SrCaAg4S4 (C2/m, monoclinic), at the lattice parameters of BaCaAg4S4 by HSE06 (remark: without LO-TO splitting) => highest optical phonon frequency at Γ 251 cm^-1
Ca3SeC3 (P-6m2, hexagonal) by GGA-PBEsol => conduction-band effective mass 1.16 m_0
Mg5ZnTeS2Se3 (P1, triclinic) by OFR2 => hole conductivity effective mass (directional harmonic mean) 0.673 m_0, enthalpy of mixing ΔH_mix from the R3 end members Mg5ZnS3Se3 and Mg5ZnTe3Se3 1.114 meV/atom
YGaH6 (R-3m), -1% biaxial strain in the (0001) plane by GGA-PBEsol (remark: without LO-TO splitting) => highest optical phonon frequency at Γ 1496 cm^-1
rock-salt ScSe (Fm-3m), +0.75% biaxial strain in the (110) plane by MS2 => mean atomic volume 20 Å³ per atom [experiment: unstrained ScSe (Fm-3m): volume 20.09 Å³/atom (diffraction)]
Rh2Ni3 (I4/mmm) by GGA-PBEsol => softest optical mode frequency at q = 0 (negative if unstable) 111.4 cm^-1
BaCd3S4 (P4/mmm), at 2 GPa by GGA-PBEsol => mean atomic volume 22 Å³ per atom
PbSn (Pmna, orthorhombic) by LDA => density of states within about 0.2 eV of the Fermi energy 0.139 states/eV per atom
YCu2Al3 (P6/mmm, hexagonal) by GGA-PBEsol => bulk elastic modulus 107 GPa
CdI2-type PdTe2, uniaxial [11-20] strain of -2% by rev-vdW-DF2 => softest optical mode frequency at q = 0 (negative if unstable) 77.90 cm^-1
In4As2PSb (I-4, tetragonal), (001) plane strained biaxially by +2%, remaining dimensions unchanged by r²SCAN => softest optical mode frequency at q = 0 (negative if unstable) 55.45 cm^-1
Sr2BaPbTe4 (P2/m) by r²SCAN => average of the 6 shortest interatomic distances from the Ba site 3.444 angstrom
ScIn3O4Cl2Br2 (Fmm2, orthorhombic) by HSE06+D3(BJ) => formation energy from the elements -1.9 eV/atom
K2ZnGeCl6 (R3, rhombohedral), (10-10) plane strained biaxially by +3%, remaining dimensions unchanged by HSE06 => average nearest-neighbor distance ⟨d_NN⟩ 2.470 angstrom, minimum first-shell coordination distance d_min of Zn 2.195 angstrom, largest Zn–ligand distance in the first coordination shell 2.197 angstrom
gamma-TaNO by r²SCAN => computed direct gap E_g,dir 2.880 eV [experiment: smallest direct gap 2.59 eV (powder, optical)]
AgY4Ga3 (P4/mmm, tetragonal) by GGA-PBEsol (remark: without LO-TO splitting) => highest optical phonon frequency at Γ 203 cm^-1
HgCd4SSe4 (R3m, rhombohedral) by GGA-PBEsol => softest optical mode frequency at q = 0 (negative if unstable) 20.13 cm^-1
Cd7Se3Te4 (R3m, rhombohedral) by r²SCAN => formation energy from the elements -0.6 eV/atom
RbKLiBi (P2_1/m, monoclinic) by GGA-PBEsol => conduction-band effective mass 0.10 m_0
CdAs2PbO6 (R3, rhombohedral) by r²SCAN => crystallographic density D_x 5.561 g/cm^3, average nearest-neighbor distance ⟨d_NN⟩ 1.870 angstrom, lattice parameter a 5.908 angstrom, unit-cell edge length c 16.76 angstrom, average of the 3 shortest interatomic distances from the As site 1.797 angstrom
PbHfO3 (C2/m, monoclinic) by GGA-PBEsol => computed direct gap E_g,dir 2.752 eV [experiment: PbHfO3 (perovskite, Pbam): band gap 3.4 eV (optical measurement)]
SeS2 (P1, triclinic) by r2SCAN+D3(BJ) => mean atomic volume 28 Å³ per atom
LuScTe (P4/nmm, tetragonal) by GGA-PBEsol => resistivity–mean free path product in the basal plane 15.45 10⁻¹⁶ Ω m², c-axis resistivity scaling figure of merit (ρ_0λ) 20.45 10⁻¹⁶ Ω m², Poisson's ratio (Hill) 0.302, longitudinal acoustic velocity (polycrystalline average) 3.838 km/s, transverse sound velocity v_t of the polycrystalline aggregate 2.044 km/s, Debye temperature from elastic wave velocities 238.9 K
MgAl2Se4 (I-42m, tetragonal), +3% equibiaxial strain in (001) by r2SCAN+D3(BJ) => E(ε) − E(0) 11.20 meV/atom, average in-plane stress (tensile positive) 2.316 GPa